| Formula | Symmetry | System | Functional | Remark | Cell volume per atom [Å^3/atom] | expt. |
|---|---|---|---|---|---|---|
| TiPtS3Se | P3m1 | +1.6% biaxial strain in the (0001) plane | r²SCAN+D3(BJ) | - | 20.2 | - |
| LaZrNO2 | I212121 | - | r²SCAN | - | 14.2 | - |
| Be3MgSeTe3 | R3m | - | r²SCAN | - | 23.7 | - |
| Ag2CdGeSe3Te | Cm | - | HSE06 | - | 28.0 | - |
| Ba4Te3O | No. 221 | - | HSE06 | - | 39.6 | - |
| La2Mn2O3Te2 | No. 71 | - | r²SCAN | - | 20.1 | - |
| Mg2YPd3 | P4/mmm | - | HSE12s | - | 17.9 | - |
| BaSrSn2N4 | No. 82 | uniaxial [110] strain of +0.5% | r²SCAN+rVV10 | - | 17.5 | - |
| ZrInSb2 | Amm2 | - | r²SCAN | - | 25.1 | - |
| Ca2AuAs | Fm-3m | - | LDA | - | 22.0 | - |
| LaTi2AlC | No. 123 | - | SCAN+rVV10 | - | 18.8 | - |
| Ag3AuInSn | No. 156 | - | N12 | - | 19.2 | - |
| In3AlP3As | No. 38 | - | PBEsol | - | 24.7 | - |
| Cs2Cu2TeSe | No. 6 | - | HSE06 | - | 40.9 | - |
| LaCu2Al3 | No. 191 | - | HSE12s | - | 17.9 | - |
| BC8 elemental silicon | - | - | r²SCAN | - | 18.3 | volume = 18.26 Å³/atom (diffraction) |
| TiMnAlGa | No. 139 | - | MACE-MPA-0 (machine-learned potential) | - | 14.8 | - |
| BaAg2PtAu | No. 107 | - | rMS-RPBEl | - | 23.3 | - |
| LaAlGe (lanthanum aluminum germanide) | No. 109 | - | HSE06 | - | 23.3 | volume = 23.23 Å³/atom (diffraction) |
| Ti4Fe | I4/m | - | r²SCAN | - | 15.3 | - |
| LaAuZn2Sn | No. 107 | - | PET-MAD-S 1.6 (machine-learned potential) | - | 21.8 | - |
| Zn4SSe3 | I-42m | - | PET-MAD-S 1.6+D3(BJ) (machine-learned potential) | - | 21.5 | - |
| AlB2 (aluminium diboride) | No. 191 | - | r²SCAN-L | - | 8.4 | - |
| SnH4 (tin(IV) hydride) | No. 15 | at 1 GPa | PET-OMat-S+D3(BJ) (machine-learned potential) | - | 12.5 | - |
| Lu2Se3 (lutetium sesquiselenide) | No. 167 | - | PBEsol | - | 26.3 | - |
| TaW | Cmmm | - | PBEsol | - | 16.5 | - |
| HfZr2VN2 | No. 38 | - | PBEsol | - | 14.2 | - |
| Ti4NbCo | No. 123 | - | HSEsol | doubtful | 15.7 | - |
| NaBa4CuC2O10 | No. 121 | at 3 GPa | r²SCAN | - | 14.0 | - |
| Y3LuO | No. 221 | - | PBEsol | - | 22.7 | - |
| Sr3BPO3 | No. 194 | - | PBEsol | - | 18.6 | volume = 19.02 Å³/atom (diffraction) |
| Ag3InSb2 | No. 139 | - | r²SCAN | - | 23.9 | - |